When P2 Sc1 Y2 Zr1 (space group Immm) ((001) plane strained biaxially by +0.8%) is calculated with PBEsol, the average volume per atom is 20.3 Å3/atom.
Experimentally, unstrained SrGa4O7 (C2/c) has a volume of 14.11 Å³/atom (diffraction). We ran CHGNet 0.3.0 (machine-learned potential) on SrGa4O7 (space group C2/c) (-0.75% uniaxial strain along [010]) and found that its average volume per atom is 14.7 Å3/atom.
When Ba2AgAuO4 (space group C2/m) is calculated with HSE06, the average volume per atom is 17.9 Å3/atom.
When Hg1 W8 (space group I4/mmm) (+1.2% uniaxial strain parallel to [001]) is calculated with PBEsol, the average volume per atom is 16.2 Å3/atom.
We ran PBEsol on Ta2CrCo (space group I4/mmm) and found that its average volume per atom is 14.1 Å3/atom.
We ran rVV10 on Nb2 S6 Sn1 (space group P3̄m1) and found that its average volume per atom is 21.1 Å3/atom.
We ran HSE06 on Cd1 Pb2 S5 Sn2 (space group R3̄m) and found that its average volume per atom is 24.5 Å3/atom.
When ordered K₀.₅Na₀.₅ZnP (space group P4mm) is calculated with PET-OMat-S (machine-learned potential), the average volume per atom is 21.8 Å3/atom.